Simulation summary

According to PBE, yttrium orthoaluminate in R-3c, No. 167 has an average volume per atom of 10.4 Å^3/atom. In experiments on YAlO3 (P63/mmc), the volume is 12.34 Å³/atom (diffraction).
According to PBEsol, MnFeNi2 in I-4m2, No. 119 ((001)-plane biaxial strain: +1.2%) (remark: not the ground state) has an εzz (z normal to the (001) plane) of -1.477 %.
According to RPBE, FeIr3Sn4 in R3, No. 146 ((0001)-plane biaxial strain: +0.8%) (remark: not the ground state) has a calculated bandgap of 0.00 eV.
According to SevenNet-0+D3(BJ) (machine-learned potential), BiSc3O6 in R3, No. 146 (remark: without LO-TO splitting) has a highest Γ-point phonon frequency of 627 cm⁻¹.
According to HSE03, LaCrTeO6 in P-31m, No. 162 has a calculated bandgap of 0.00 eV.
At the PBE+D3(BJ) level, Pt3Se4Te2 in P-3m1 (+1.5% biaxial strain in the (0001) plane, other dimensions held) shows a mean nearest-neighbour (NN) spacing of 2.600 Å, a shortest Pt–neighbor distance in the first coordination shell of 2.569 Å and a maximum distance from Pt to its first-shell neighbors of 2.651 Å.
At the PET-OMat-S (machine-learned potential) level, Ni9Ga3C in P4/mmm, No. 123 shows a bulk modulus of 182 GPa.
According to PBE, an isolated sheet of Hf4PtS8TeSe (biaxially strained in plane by +1.5%) has an energy relative to the unstrained structure of 4.150 meV per atom and a mean in-plane 2D stress (positive = tensile) of 1.123 N/m.